First-principles data

Task: estimate the DFT (r2SCAN) result for tetragonal TaNbCo₄Mo₂ (#115) (+0.5% biaxial strain in the (001) plane).
Answer: cell volume per atom 13.4 A^3/atom

Task: estimate the rMS-RPBEl result for monoclinic LiAgPb₂S₃ (#8).
Answer: harmonic mean of the directional hole effective masses 0.597 m_0

Q: What does r2SCAN+rVV10 give for PdPtNi4B2 (Amm2)?
A: The electronic DOS in a window of about ±0.2 eV centered on the Fermi energy is 0.629 states/eV per atom.

Task: estimate the BEEF-vdW result for B2 CoFe (Pm-3m) (+4.5% biaxial strain in the (110) plane).
Answer: cell volume per atom 12.3 A^3/atom
As measured, unstrained CoFe (Pm-3m) has a volume of 11.66 Å³/atom (diffraction).

Q: What does SCAN+rVV10 give for rhombohedral NaBrF₂ (#166)?
A: The harmonic mean of the directional hole effective masses is 1.202 m_0.

Q: What does optPBE-vdW give for tetragonal Cr₃Re₄ (#139)?
A: The electronic DOS in a window of about ±0.2 eV centered on the Fermi energy is 1.094 states/eV per atom.

Task: estimate the DFT (PBEsol) result for Mg6MnAs2 (P3).
Answer: electronic DOS in a window of about ±0.4 eV centered on the Fermi energy 0.551 states/eV per atom, spin polarisation near the Fermi level -32.40 %, maximum atom-resolved spin moment 3.471 μ_B and relative energy taking the P6̄2m atomic ordering with 50% unlike-species pairs as zero 29.40 meV/atom

Task: estimate the DFT-LDA result for B8 beryllium selenide (at 8 GPa).
Answer: effective mass of electrons 0.44 m_0

Task: estimate the HISS result for rhombohedral BaNiCu₂ (#166).
Answer: electronic DOS in a window of about ±0.2 eV centered on the Fermi energy 0.376 states/eV per atom and mean Fermi speed 6.500 10⁵ m/s

Task: estimate the DFT (PBEsol) result for cubic Ba₂FePbO₆ (#225) (at 6 GPa) (remark: not the ground state).
Answer: cell volume per atom 13.2 A^3/atom

Q: What does PET-OMat-S+D3(BJ) (machine-learned potential) give for trigonal Mg₂SiS₄ (#164) (+1% uniaxial strain along [11-20])?
A: The cell volume per atom is 19.5 A^3/atom.

Q: What does HISS give for tetragonal Nb₂Mg (#139)?
A: The cell volume per atom is 19.1 A^3/atom.

Task: estimate the DFT-LDA result for monoclinic Pd₂SnS₆ (#12) (on the lattice of Pd2GeS6).
Answer: harmonic mean of the directional hole effective masses 0.855 m_0

Task: estimate the DFT (r2SCAN) result for trigonal Nb₂Mo₂CN₃ (#156) (at 4.5 GPa).
Answer: electronic DOS in a window of about ±0.2 eV centered on the Fermi energy 0.366 states/eV per atom

Q: What does N12-SX give for hexagonal LiICl₂ (#194) (at 1 GPa)?
A: The calculated minimum direct band gap is 1.975 eV, the harmonic mean of the directional hole effective masses is 0.884 m_0 and the median optical transition energy is 9.168 eV.

Q: What does BLYP+SOC give for tetragonal Sc₅Co₄Pb (#123)?
A: The electronic DOS in a window of about ±0.2 eV centered on the Fermi energy is 0.523 states/eV per atom, the maximum atom-resolved spin moment is 0.393 μ_B and the max. abs. orbital moment on a single atom is 0.023 μ_B.

Task: estimate the MS2 result for tetragonal KAuSe (#129) (remark: doubtful: it includes the strain energy of another functional's geometry).
Answer: enthalpy of formation -0.45 eV atom⁻¹

Q: What does WC give for IrNiSi4 (R-3m) (-0.8% uniaxial strain along [0001])?
A: The electronic DOS in a window of about ±0.2 eV centered on the Fermi energy is 0.228 states/eV per atom.

Q: What does DFT (r2SCAN) give for Ac2La4O8IBr (I4/mmm)?
A: The harmonic mean of the directional hole effective masses is 1.759 m_0.

Q: What does r2SCAN+rVV10 give for monoclinic CAsF₅N₂OS₂ (#14) (remark: doubtful)?
A: The harmonic mean of the directional hole effective masses is 8.874 m_0.

Q: What does mTASK give for PbFCl-type bismuth oxybromide (-3% biaxial strain in the (001) plane)?
A: The strong-absorption edge at α = 10 × 10⁴ cm⁻¹ is 5.077 eV, the optical reflectivity at a wavelength of 589 nm is 14.88 %, the optical constant n at 589 nm is 2.256, the extinction coefficient at 589 nm is 0.000, the optical constant n at 193 nm is 3.003 and the extinction coefficient at 193 nm is 1.598.
In the lab, BiOBr (layered BiOBr, P4/nmm) shows a refractive index of 2.2 (nanostructure, at 1550 nm, in the basal plane, spectral ellipsometry).

Task: estimate the hybrid DFT (HSE06) result for YPt3Ge (P4mm).
Answer: calculated VBM–CBM gap 0.00 eV

Q: What does DFT (r2SCAN) give for rhombohedral TaTi₃O₈ (#148)?
A: The transverse elastic wave velocity in the polycrystal is 3.763 km s⁻¹ and the Debye temperature from elastic constants is 586.1 K.

Task: estimate the hybrid DFT (HSE06) result for triclinic Ag₂Zn₂AlGaSe₆ (#1) (-1.5% uniaxial strain along [010]).
Answer: calculated minimum direct band gap 1.369 eV, harmonic mean of the directional hole effective masses 0.815 m_0, energy difference ΔE with respect to the unstrained lattice 1.088 meV/atom and longitudinal stress in uniaxial tension (+) or compression (−) -0.944 GPa